Formula, Symmetry, Theory, Mean atomic volume [Å3/atom], expt.
SnHf2S6, C2/m, PET-OMAD-S+D3(BJ) (machine-learned potential), 20.7, -
β-gallium oxide, -, GGA-PBEsol, 10.6, "volume = 10.44 Å³/atom (273 K, diffraction)"
Ti2GeSi3, C2, MACE-MPA-0 (machine-learned potential), 14.5, -
CuSi2N3, Cmc21, GGA-PBEsol, 10.6, -
PtPdSTe, R3m, r²SCAN+D3(BJ), 19.8, -
Nb2TaCN2, Pm, GGA-PBE, 11.8, -
NaYS2 (sodium yttrium sulfide), R-3m, r²SCAN, 22.6, "volume = 22.49 Å³/atom (302 K, diffraction)"
YAlO3, R-3c, GGA-PBEsol, 10.1, YAlO3 (P63/mmc): volume = 12.34 Å³/atom (diffraction)